Computed values

- ScInN2 in P4/mmm: PBE cell volume per atom 12 A^3/atom
- ReMoO6 in Imma, at 4.5 GPa: CHGNet 0.3.0 (machine-learned potential) cell volume per atom 14 A^3/atom
- hcp Mg in P63/mmc: PBEsol cell volume per atom 22 A^3/atom; vs measured: volume = 23.24 Å³/atom (diffraction)
- Se1 Te2 Zn3 in P3m1, #156: PBEsol cell volume per atom 26 A^3/atom
- fcc Au: r²SCAN+rVV10 cell volume per atom 17 A^3/atom; vs measured: volume = 16.96 Å³/atom (diffraction)
- As4 B1 Ta1 Zn2 in I-4, #82: PET-MAD-S 1.6 (machine-learned potential) cell volume per atom 21 A^3/atom
- TaZr3N4 in R-3m: PBE cell volume per atom 12 A^3/atom
- T2-Mo<sub>5</sub>B<sub>2</sub>Si, +1.2% isotropic strain within the (001) plane: MACE-MPA-0 (machine-learned potential) cell volume per atom 13 A^3/atom; vs measured: unstrained Mo5B2Si (I4/mcm): volume = 12.47 Å³/atom (diffraction)
- PdPt in P-3m1: PET-OMat-S (machine-learned potential) cell volume per atom 15 A^3/atom
- Pb4SSe3 in Pm, at 2 GPa: rev-vdW-DF2 cell volume per atom 27 A^3/atom
- Br2 Ca1 I1 Rb1 in Pmma, #51: AM05 cell volume per atom 39 A^3/atom
- Cs4 S5 V2 in Cm, #8: PBEsol cell volume per atom 40 A^3/atom
- ordered Ti<sub>0.5</sub>Zr<sub>0.5</sub>O<sub>2</sub> in I-4m2, #119: r2SCAN cell volume per atom 13 A^3/atom
- Se in C2/m, #12: LDA cell volume per atom 21 A^3/atom; vs measured: Se (P21/c): volume = 30.13 Å³/atom (diffraction)
- rosiaite-type CaSb<sub>2</sub>O<sub>6</sub>, +0.8% isotropic strain within the (10-10) plane: CHGNet 0.3.0 (machine-learned potential) cell volume per atom 14 A^3/atom; vs measured: unstrained CaSb2O6 (P-31m): volume = 13.27 Å³/atom (294 K, diffraction)
- Hf1 O6 Pb2 Ti1 in P4mm, #99, -1.5% isotropic strain within the (100) plane: r2SCAN cell volume per atom 13 A^3/atom
- AlF3 in Pm-3m, +2% biaxial strain in the (001) plane: PET-MAD-S 1.6 (machine-learned potential) cell volume per atom 12 A^3/atom; vs measured: unstrained AlF3 (R-3c): volume = 10.92 Å³/atom (diffraction)
- LaLi in Pm-3m: r2SCAN cell volume per atom 30 A^3/atom
- Ag1 Cd2 Ga1 S4 in Pmn2<sub>1</sub>, #31: PBEsol cell volume per atom 23 A^3/atom; vs measured: volume = 23.30 Å³/atom (293 K, diffraction)
- As6 B5 In1 in Amm2, #38, under an applied pressure of 1.5 GPa: rev-vdW-DF2 cell volume per atom 19 A^3/atom
- C3 Si2 in R3m, #160: r²SCAN+rVV10 cell volume per atom 10 A^3/atom
- Ag1 Cu1 In1 Sn1 in Pm, #6, under an applied pressure of 1 GPa: PET-OMat-S (machine-learned potential) cell volume per atom 21 A^3/atom
- cubic PbTiO3 in Pm-3m: MACE-MPA-0 (machine-learned potential) cell volume per atom 13 A^3/atom; vs measured: PbTiO3 (P4mm): volume = 12.66 Å³/atom (90 K, diffraction)
- Pb2 S6 Sn1 Ti1 in Amm2, #38, under an applied pressure of 2 GPa: PBEsol cell volume per atom 23 A^3/atom
- In3GaTe4 in I422, -1.5% biaxial strain in the (110) plane: LDA cell volume per atom 29 A^3/atom
- cubic TlBr in Pm-3m, #221: PET-OMat-S (machine-learned potential) cell volume per atom 33 A^3/atom; vs measured: volume = 31.52 Å³/atom (diffraction)
- MgI2 in P63mc: LDA cell volume per atom 32 A^3/atom; vs measured: MgI2 (P-3m1): volume = 34.18 Å³/atom (150 K, diffraction)
- Ga3 Li1 in Pm-3m, #221, -2.4% isotropic strain within the (111) plane: r2SCAN cell volume per atom 16 A^3/atom
- half-Heusler YPtSb, +2% isotropic strain within the (001) plane: r²SCAN+SOC cell volume per atom 24 A^3/atom; vs measured: unstrained YPtSb (F-43m): volume = 23.05 Å³/atom (diffraction)
- MgCd2Te3 in P3m1: PBE cell volume per atom 36 A^3/atom
- Ge1 Te1 in F-43m, #216: LDA cell volume per atom 36 A^3/atom; vs measured: Ge1 Te1 (Fm-3m): volume = 26.81 Å³/atom (diffraction)
- ordered NiGe<sub>0.5</sub>Si<sub>0.5</sub> in Pmn2<sub>1</sub>, #31, under uniaxial strain of +0.75% in the [001] direction: PET-MAD-S 1.6 (machine-learned potential) cell volume per atom 13 A^3/atom